## TiIrBi in F-43m
TPSSh results
calculated smallest direct gap: 1.320 eV

## Ca2CdIBr5 in Cm, -1.2% uniaxial strain along [010]
PET-OMAD-S+D3(BJ) (machine-learned potential) results
lowest optical phonon at the zone centre (negative if imaginary): 30.19 cm⁻¹

## HfTiS4 in Imma
DFT (LDA) results
bulk modulus: 54 GPa

## HgZnSi2P4 in I-4
DFT (r2SCAN) results
formation energy: -0.26 eV/atom

## MgLa2SnO6 in R-3
r²SCAN+D3(BJ)-ATM results
static dielectric constant: 38.5
experiment: La(Mg0.5Sn0.5)O3 (alloy, P21/c): static permittivity 20.1 (ceramic, microwave frequency)

## Cd2Sn2AsSb3 in C2
DFT (r2SCAN) results
volume: 33.2 Å³/atom

## β-nickel monoaluminide, [110]–[001] shear strain: +4.5%
DFT (r2SCAN) results
lowest optical phonon at the zone centre (negative if imaginary): 279.6 cm⁻¹

## Bi3AsS2Se4 in Cm
DFT (LDA) results
formation energy: -0.30 eV/atom

## Sr2IrCuN2 in Pmmm
hybrid DFT (HSE06) results
bulk modulus: 102 GPa

## BiSbSiO5 in Cm
DFT-PBEsol results
static dielectric constant: 38.3

## MoHf2C3 in P3m1
hybrid DFT (HSE06) results
density of states within about 0.2 eV of the Fermi level: 0.472 states/eV per atom
shear modulus (Hill average): 52.35 GPa
Young's modulus (Hill average): 143.9 GPa
elastic constant C11: 273.9 GPa
elastic constant C12: 154.8 GPa
elastic constant C13: 136.2 GPa

## W3Mo3SnGe in R3
DFT (r2SCAN) results
volume: 15.9 Å³/atom

## AgAlSe2 (silver aluminum selenide) in P3m1, ε_[1-100] = +1.5%, uniaxial
DFT-PBEsol results
volume: 21.0 Å³/atom
experiment: unstrained AgAlSe2 (I-42d): volume 23.83 Å³/atom (diffraction)

## Rh3Pd3Zn3InGa2 in Cmm2
PET-OMat-S (machine-learned potential) results
shear modulus (Hill average): 45.37 GPa
Young's modulus (Hill average): 123.5 GPa
highest zone-centre vibration of the computed cell: 220.6 cm⁻¹
energy of mixing from RhPdZnGa and RhPdZnIn in the P4mm structure: 16.13 meV/atom
Poisson's ratio (Hill average): 0.361
longitudinal speed of sound in a polycrystal: 4.544 km/s

## LiScAgAl in F-43m
rev-vdW-DF2 results
volume: 16.9 Å³/atom

## ZrTi2CuCd2 in I4/mmm
hybrid DFT (HSE06) results
calculated band gap: 0.00 eV

## HfScB4 in P6/mmm, 1 + 1 superlattice
PET-OMAD-S (machine-learned potential) results
formation energy: -0.99 eV/atom

## TiAgB in Cmcm, +2.4% biaxial strain parallel to (100), zero out-of-plane strain
DFT (r2SCAN) results
mean distance to the nearest neighbour: 2.214 Å
shortest distance from B to its first shell of neighbours: 1.790 Å
longest distance from B to its first shell of neighbours: 1.790 Å

## Mg5ZnO6 in P4/mmm, 4.5 GPa
DFT (r2SCAN) results
lattice constant a: 2.953 Å
lattice constant c: 12.53 Å
density: 4.300 g/cm³
mean distance to the nearest neighbour: 2.078 Å
shortest distance from Zn to its first shell of neighbours: 2.088 Å
longest distance from Zn to its first shell of neighbours: 2.122 Å

## HfAu2Zn in P4/mmm
DFT (LDA) results
density of states within about 0.2 eV of the Fermi level: 0.601 states/eV per atom
mean Fermi velocity: 6.181 10⁵ m/s

## fcc copper, [001]–[110] shear strain: +1.8%
DFT-PBEsol results
density of states within about 0.2 eV of the Fermi level: 0.299 states/eV per atom
mean Fermi velocity: 10.85 10⁵ m/s
Drude plasma energy (mean over directions): 9.108 eV
resistivity times mean free path, ρλ (mean over directions): 6.481 10⁻¹⁶ Ω m²
energy relative to the unstrained cell: 1.004 meV/atom
shear stress: 1.639 GPa
experiment: unstrained Cu (Fm-3m): plasma energy 9.3 eV (bulk)

## In2Te3 in I41md
DFT-PBEsol results
volume: 40.7 Å³/atom
experiment: In2Te3 (F-43m): volume 35.18 Å³/atom (diffraction)

## Si3GeTe4I4 in P1, -2.25% biaxial strain in the (010) plane
HSE06+D3(BJ) results
calculated smallest direct gap: 1.256 eV
energy relative to the unstrained cell: 4.248 meV/atom
mean in-plane stress, positive in tension: -0.991 GPa

## tetragonal scheelite bismuth vanadate, ε_[001] = -1%, uniaxial
MACE-MPA-0 (machine-learned potential) results
energy relative to the unstrained cell: 0.518 meV/atom
uniaxial stress, positive in tension: -1.268 GPa

## ZrTiO4Br4 in C2
rVV10 results
hole mass (harmonic mean over directions): 1.337 m_e
shear modulus (Hill average): 7.43 GPa
Young's modulus (Hill average): 19.76 GPa
Poisson's ratio (Hill average): 0.330

## rock-salt strontium oxide
DFT-PBEsol results
Poisson's ratio (Hill average): 0.238
longitudinal speed of sound in a polycrystal: 5.827 km/s
transverse speed of sound in a polycrystal: 3.415 km/s
elastic Debye temperature: 440.1 K
experiment: Poisson's ratio 0.212 (rock salt, single crystal, 300 K, Hill average from single-crystal constants, ultrasonic pulse), longitudinal speed of sound 5.817 km/s (rock salt, single crystal, 298 K, Hill average from single-crystal constants, ultrasonic pulse), transverse speed of sound 3.423 km/s (rock salt, single crystal, 298 K, Hill average from single-crystal constants, ultrasonic pulse), Debye temperature 446 K (rock salt, calorimetric, from very high temperature heat capacity)

## AuAlSe2 in I-42d
DFT-PBEsol results
remark: doubtful: the gap is so narrow that the bands may be inverted
mean electron effective mass: 0.05 m_e

## Ge3Si2C in P3m1, +2.4% biaxial strain parallel to (11-20), zero out-of-plane strain
DFT (LDA) results
density of states within about 0.2 eV of the Fermi level: 0.098 states/eV per atom
energy relative to the unstrained cell: 14.81 meV/atom
mean in-plane stress, positive in tension: 5.224 GPa

## Mg2Cd2ZnS5 in Imm2
DFT-PBEsol results
formation energy: -0.98 eV/atom

## ScZrSi2P2 in P4mm, with the lattice vectors of ScZrSi2As2
DFT (r2SCAN) results
remark: without LO-TO splitting
highest zone-center phonon frequency: 307 cm-1

## LaYPd2O5 in Pm
DFT-PBEsol results
transverse speed of sound in a polycrystal: 2.654 km/s
elastic Debye temperature: 377.8 K

## CuCOBr in Pmn21
PET-OMAD-S+D3(BJ) (machine-learned potential) results
remark: without LO-TO splitting
highest zone-center phonon frequency: 2097 cm-1